tetragonal Mo₃ZrGe₂ (I4mm, no. 107)
functional: r2SCAN+SOC
calculated energy band gap: 0.00 eV

orthorhombic Ca₂RbCl₅ (Immm, no. 71), external pressure of 1.5 GPa
functional: HSE06+BSE
ground-state direct-exciton binding energy: 0.962 eV
energy of the lowest optically active exciton: 5.594 eV
BSE refractive index at 589 nm: 1.833

orthorhombic MoC (Cmcm, no. 63), external pressure of 4 GPa
functional: GGA-PBEsol
softest optical mode frequency at q = 0 (negative if unstable): 137.4 cm⁻¹

trigonal ScRb₂CsP₂O₈ (P3̄m1, no. 164)
functional: GGA-PBEsol
Hill shear modulus: 34.25 GPa
Young's modulus (Voigt–Reuss–Hill average): 87.73 GPa
C11: 155.0 GPa
C12: 46.21 GPa
C13: 43.12 GPa

Ba5SnS6 (C2/m)
functional: HSE06 hybrid DFT
unit-cell parameter a: 7.743 angstrom
lattice parameter b: 13.41 angstrom
c-axis lattice parameter: 7.736 angstrom
density ρ: 4.376 g/cm³
mean nearest-neighbor separation: 3.105 angstrom
conventional unit cell angle β: 109.5 degrees

trigonal Ga₂In₂Sb₃As (P3m1, no. 156), +3% biaxial strain parallel to (0001)
functional: GGA-PBEsol
volume per atom: 31.4 Å³/atom

orthorhombic SnInAgTi (Pmmm, no. 47), at the lattice parameters of ZrAgInSn
functional: HSE06 hybrid DFT
calculated energy band gap: 0.00 eV

Ca2HfZrSbP3 (Pm), at 2 GPa
functional: PET-MAD-S 1.6 (machine-learned potential)
softest optical mode frequency at q = 0 (negative if unstable): 71.35 cm⁻¹

tetragonal HfSiO₄ (I4₁/a, no. 88), at the lattice parameters of TiSiO₄
functional: GGA-PBEsol
remark: without LO-TO splitting
ω_max(Γ): 998 cm⁻¹
observed: unstrained HfSiO4 (I41/amd): highest zone-centre phonon 1018 cm⁻¹ (Raman spectroscopy)

cubic PtAg₃Yb₄Sb₄ (P4̄3m, no. 215)
functional: PET-OMat-S (machine-learned potential)
formation energy: -0.62 eV per atom

stannite HgCu₂GeS₄ (I4̄2m, no. 121)
functional: r2SCAN meta-GGA
unit-cell parameter a: 5.507 angstrom
c-axis lattice parameter: 10.49 angstrom
density ρ: 5.515 g/cm³
mean nearest-neighbor separation: 2.304 angstrom
shortest Hg nearest-neighbour distance: 2.567 angstrom
maximum distance from Hg to its first-shell neighbors: 2.567 angstrom
observed: a = 5.48, c = 10.532 Å (powder X-ray diffraction), density 5.5339 g/cm³ (low-temperature tetragonal, calculated from X-ray cell)

K2PbSe2O8 (R-3m)
functional: WC+SOC
calculated energy band gap: 3.52 eV